AgLaNCl in R3m (+3% biaxial strain in the (0001) plane) was studied in PBEsol, where its (0001) out-of-plane strain equals -3.328 %. Within PBE, HfZrMn₄ in P6₃mc (ferromagnetically ordered) (remark: doubtful) is found to have a net spin moment of 0.44 μB/atom. Within vdW-DF-C09, rutile-type silica is found to have a formation energy from the elements of -2.85 eV per atom. Experimentally, SiO2 (P42/mnm) has a formation enthalpy of -874.4 kJ/mol (stishovite, 298 K). rock-salt lead telluride was studied in r2SCAN, where its V/N equals 34.9 A^3/atom. When it is measured, the volume is 33.60 Å³/atom (diffraction). HgMgS₂ in P3m1 (uniaxial [0001] strain of -2%) was studied in PBE, where its E_strain equals 2.021 meV per atom and its uniaxial normal stress (compression negative) equals -1.262 GPa. barium chloride in Pnma ((001) plane strained biaxially by -1.2%) was studied in PBEsol, where its a-axis lattice constant equals 7.668 Å, its b-axis length equals 4.619 Å, its cell parameter along the c axis equals 9.425 Å, its density equals 4.143 g/cc, its nearest-neighbor distance averaged over all atoms equals 3.082 Å and its shortest Ba–neighbor distance in the first coordination shell equals 3.032 Å. Measurements on BaCl2 (Pnma) find a = 7.878, b = 4.731, c = 9.415 Å (diffraction, on the paper's own axes). Measurements on unstrained BaCl2 (Pnma) find a density of 3.9 g/cm³ (given as relative density). PbAl2ZrO6 in I-42m (at 5 GPa) was studied in revTPSS, where its calculated band-gap energy equals 1.76 eV. manganese selenide in P6₃/mmc was studied in MACE-MPA-0 (machine-learned potential), where its V/N equals 20.1 A^3/atom. Experimentally, MnSe (P63mc) has a volume of 24.70 Å³/atom (diffraction). Al₄GeO₈ in C2/m was studied in HSE06@PBE, where its calculated smallest direct gap equals 5.871 eV. Fe2CoNiB2 in Fmm2 (+1.5% biaxial strain in the (001) plane) was studied in RPBE, where its calculated band-gap energy equals 0.00 eV. Within PBE+U, KCr₃As₅O₁₉ in Cm is found to have a highest spin magnetic moment among all atomic sites of 2.440 Bohr magnetons. ZnCd2F2Br4 in Immm was studied in PBEsol, where its energy difference ΔE with respect to the I4/mmm ordered configuration equals -29.59 meV per atom.